Rh2O3(II)-type Fe2O3
functional: r2SCAN meta-GGA
volume per atom: 9.7 A^3/atom
observed: Fe2O3 (R-3c): volume 10.09 Å³/atom (diffraction)

Ni5O8Pt in #71
functional: r²SCAN+U
shear modulus: 78 GPa
modulus of elasticity: 201 GPa

Cl6I6Pt3Rb2Ti in #2
functional: r2SCAN meta-GGA
volume per atom: 33.0 A^3/atom

Co5P2Si in #164
functional: r²SCAN+rVV10
net spin moment: 0.00 μB/atom

La4Ni3O10 in I4/mmm
functional: r2SCAN meta-GGA
density ρ: 7.23 g/cm^3
energy above the convex hull of competing phases: 10 meV/atom
cohesive energy: 6.10 eV atom⁻¹
DOS(E_F): 0.09 per eV per atom
observed: La4Ni3O10 (Fmmm): density 7.16 g/cm³ (powder, 298 K, from literature cell parameters, X-ray density)

sulvanite-type Cu3Se4Ta
functional: HSE06 hybrid DFT
calculated band gap: 2.44 eV
observed: band gap 2.43 eV (powder, optical absorption)

Ag2AlGaTe4 in #82
functional: HSE06 hybrid DFT
calculated band gap: 1.64 eV

Be4Te5Zn in #5
functional: r²SCAN+rVV10
volume per atom: 23.4 A^3/atom